Calculated properties

## CsPr2Ag3Te5 (Cmcm)
r2SCAN+rVV10 results
remark: 4f moments left out
magnetic moment: 0.00 μB per atom

## cubic GdTl3 (#221)
r2SCAN results
magnetic moment: 0.00 μB per atom

## IrPdB (Fdd2), (010) surface
the study of adsorption in HSE06+D4 (starting from r2SCAN's structures) results
H adsorption energy (HSE06+D4): -0.76 eV
S adsorption energy (HSE06+D4): -2.42 eV
HSE06-D4 adsorption energy of H relative to that of S: 1.66 eV

## Ba5Nb4O15 (P-3m1), (0001) surface
HSE06, as a correction to r2SCAN results
electron affinity (EA) from the HSE06 hybrid functional: 1.71 eV
IP (HSE06, most stable facet): 5.96 eV

## orthorhombic Tb2Co2Al (001) (#71)
r2SCAN results
remark: on (001), next to Co and Tb
r2SCAN activation energy for dissociation of adsorbed N2: 0.15 eV
final-state energy for N2 dissociation onto adjacent sites (r2SCAN): -2.47 eV

## tetragonal ScMn2Al5 (#139)
PBEsol results
density: 4.05 g cm⁻³
energy above the convex hull of competing phases: 33 meV/atom
density of states at the Fermi energy: 0.33 per eV per atom

## BiScO4 (P2/c)
r2SCAN+rVV10 results
atomic volume: 12.5 Å3/atom

## hexagonal SrMg5 (11-21) (#191)
r2SCAN results
surface energy: 0.70 J m-2

## monoclinic Nb2Se3 (#11)
r2SCAN+rVV10 results
elongation of the Wulff shape: 1.04
equilibrium morphology flatness: 2.25
relative area of the most exposed facet family in the Wulff construction: 53 %
area-weighted mean surface energy from the Wulff construction: 0.58 J m-2
E_f of a 5 nm nanoparticle: -0.903 eV per atom
sphericity of the equilibrium crystal shape: 0.77

## trigonal Sb4As2Se3 (#164)
rev-vdW-DF2 results
ΔHf: -0.10 eV per atom

## orthorhombic MoGaSi (#63)
r2SCAN results
atomic volume: 14.4 Å3/atom

## triclinic Hf15RuO32 (#1)
HSE06 results
calculated band gap: 2.37 eV

## monoclinic PbGe3S4 (#6)
r2SCAN results
shear modulus of elasticity: 20 GPa
E-modulus: 47 GPa

## monoclinic Gd2MoO6 (110)
r2SCAN+rVV10 results
surface energy: 1.14 J m-2

## Sc2VTe4 (C2/m)
r2SCAN results
area-weighted mean surface energy from the Wulff construction: 0.45 J m-2
relative area of the most exposed facet family in the Wulff construction: 44 %
equilibrium morphology flatness: 1.563
elongation of the Wulff shape: 1.07
sphericity of the equilibrium crystal shape: 0.84
E_f of a 5 nm nanoparticle: -1.109 eV per atom

## ZnIn2S4 (P63mc)
HSE06 results
calculated minimum vertical gap between the valence and conduction bands: 1.08 eV
measured: band gap = 2.46 eV (powder, diffuse reflectance)

## tetragonal PZT 50/50 (110) (#99)
r2SCAN results
surface energy: 0.94 J m-2

## trigonal Mo2Al (01-11) (#164)
r2SCAN results
remark: on (01−11), next to Al and Mo
r2SCAN activation energy for dissociation of adsorbed N2: 0.77 eV
final-state energy for N2 dissociation onto adjacent sites (r2SCAN): -2.39 eV
energy of the N2 dissociation transition state with the r2SCAN functional: -0.177 eV

## Mg2TaN3 (Cmc21)
r2SCAN+rVV10 results
shear modulus of elasticity: 55 GPa
E-modulus: 145 GPa

## orthorhombic Sr2SnSe4 (#40)
the study of doping limits (r2SCAN+rVV10, against HSE06's band edges) results
n-type dopability limit below the conduction-band minimum (CBM): 0.96 eV
E_pin(p-type) − E_VBM: 0.69 eV
larger of the n-type and p-type doping limits: 0.96 eV

## Bi4Sb2S9 (C2/c)
HSE06 results
calculated band gap: 1.93 eV

## rhombohedral Sc24In7AlS48 (#146)
r2SCAN results
ΔHf: -1.81 eV per atom

## Hf3GaC (Cmcm)
r2SCAN results
calculated band gap: 0.00 eV

## Y24Cu7VO48 (P1)
r2SCAN+U results
ΔHf: -3.18 eV per atom